TiIrO3 [R3c] by DFT-LDA -> net magnetic moment 0.0 μB/atom
cubic NiRb2F6 [No. 225], O incorporated on the F sublattice (O_F), 4.17% O by DFT (PBEsol) -> net spin moment of the cell 1 μB, largest spin moment on one atom 0.630 μB
NiAs-type NiS(10-10) slab, 8.8 Å film by DFT-LDA -> computed band gap 0.0 eV; vs expt.: bulk NiS (hexagonal NiAs-type, low-temperature phase, P63/mmc): band gap = 0.15 eV (single crystal, optical reflectivity)
B8 MgTe(10-10) slab, 18.3 Å film by PET-OMat-S (machine-learned potential) -> surface energy 0.4 J/m2
orthorhombic FeMgF4 [No. 65], neutral Fe vacancy (V_Fe), 24-atom cell by DFT (PBEsol) -> net spin moment of the cell 14 μB, largest spin moment on one atom 4.058 μB
monoclinic Al6As2PSb3(010) slab [No. 8], 12.5 Å film by CHGNet 0.3.0 (machine-learned potential) -> surface energy 0.3 J/m2
Fe2CoNiB2 [Fmm2], (110) surface, 3.6 Å film by DFT (PBE) -> density of states within about 0.2 eV of the Fermi level 0.812 states/eV per atom, spin polarisation near the Fermi level -49.96 %, largest spin moment on one atom 2.640 μB
tetragonal AlAgMn2 [No. 123], Cu incorporated on the Mn sublattice (Cu_Mn), 25% Cu by DFT-LDA (remark: not the ground state) -> lattice constant a 2.727 Å, lattice constant c 7.125 Å, mean distance from the doped site to its 12 nearest neighbours 2.662 Å, change in volume per atom 0.243 %
rhombohedral AlIn3N4 [No. 160], C incorporated on the N sublattice (C_N) (site 1 of 4), 1 in 16 by DFT (PBEsol) -> lattice constant a 3.406 Å, lattice constant c 33.91 Å, mean distance from the doped site to its 4 nearest neighbours 2.143 Å, change in volume per atom 0.390 %
orthorhombic MoWC [No. 30], F incorporated on the C sublattice (F_C) (next to 4 Mo and 2 W), 25% F by DFT (PBEsol) -> density of states within about 0.4 eV of the Fermi level 0.631 states/eV per atom
orthorhombic IrTiSi2(010) slab [No. 26], 9.3 Å film by r2SCAN meta-GGA -> density of states within about 0.2 eV of the Fermi level 0.614 states/eV per atom
alpha-Cs3Sb2Cl9 [No. 150], As incorporated on the Sb sublattice (As_Sb), 1 in 4 by DFT (PBEsol) -> substitution energy 0.6 eV
zinc-blende SiGe [No. 216] by DFT (PBEsol) -> volume 21 Å³/atom
rhombohedral AlFe2BiO6 [No. 146], neutral interstitial Li (Li_i), 40-atom cell by r2SCAN0 -> computed gap between filled and empty levels 1.982 eV, net spin moment of the cell 1 μB, largest spin moment on one atom 4.007 μB
monoclinic InSc2YN4 [No. 12] by PET-MAD-S 1.6+D3(BJ) (machine-learned potential) -> volume 12 Å³/atom
cubic Ca3CTe [No. 221], Br incorporated on the Te sublattice (Br_Te), 1 in 7 by MACE-MPA-0 (machine-learned potential) -> substitution energy 1.0 eV